Calculated properties

DFT (r2SCAN) gives orthorhombic GeLa$_3$Se$_2$ (space group Immm) a ρ(300 K) for 8 nm × 8 nm wire (r2SCAN, SOC-corrected where applicable) of 44.4 micro-ohm cm, an electron momentum relaxation time at 300 K (Drude model) of 15.9 fs, a phonon-limited resistivity at 77 K from the Ziman formula (r2SCAN, including any spin-orbit correction) of 4.53 micro-ohm cm, a ħω_p (r²SCAN) of 3.41 eV, a relative increase in electron-phonon resistivity with temperature at 300 K in r²SCAN (spin-orbit correction included, if any) of 0.354 % per K and a resistivity along the most resistive direction divided by that along the least resistive (r²SCAN, any spin-orbit correction included) of 1.18.
r2SCAN+rVV10 predicts that the (100) face of tetragonal Mg$_3$As$_2$ (magnesium arsenide) (space group P4$_2$/nmc) has a surface energy per unit area of 0.77 J m-2.
phonons at Γ and the response to a field (r2SCAN) predicts that Cd4In6Sb12Te (space group I-43m) (temperature: 300, bands: hse06, carriers: electrons, doping: 19) has an ε$_{static}$ as supplied to AMSET of 12.7 and an effective phonon energy for polar optical scattering of 19 meV.
DFT (r2SCAN) predicts that BaFeN2 (space group C2/c) has a compression modulus of 69 GPa.
DFT (r2SCAN) predicts that cubic MgSc$_5$O$_8$ (magnesium scandium oxide) (space group F$\bar{4}$3m) has a shear modulus of elasticity of 69 GPa and a Young's modulus (Y) of 181 GPa.
DFT (r2SCAN) predicts that a pyrochlore Lu$_2$O$_7$Ti$_2$(110) slab has a surface energy per unit area of 1.31 J m-2.
r2SCAN+rVV10 gives monoclinic BaSe$_2$ (barium selenide) (space group C2/c) a computed band gap of 1.03 eV.
DFT (r2SCAN) predicts that the (0001) surface of BaPt3 (space group R-3m) has a surface energy per unit area of 0.92 J m-2.
r2SCAN+rVV10 predicts that the (203) face of orthorhombic CsAlSb$_4$ (cesium aluminum antimonide) (space group Pnma) (remark: may be polar) has a surface energy per unit area of 0.56 J m-2.
r2SCAN+rVV10 predicts that trigonal Ac-Mg-Bi compound AcMg$_2$Bi$_2$ (space group P$\bar{3}$m1) has a net spin moment of 0.00 μB per atom.
Measurements on PbSe (Fm-3m) find a band gap of 0.27 eV (powder, diffuse reflectance). hybrid DFT (HSE06) predicts that tetragonal PbSe (lead selenide) (space group I4$_1$/amd) has a computed band gap of 1.10 eV.
HSE06+D3 gives Cu2BeGeTe4 (space group I-4) a computed lowest direct bandgap of 1.23 eV, a D$_{calc}$ of 6.12 g/cm³ and a signed distance to the hull of all other phases (positive above) of -10 meV per atom.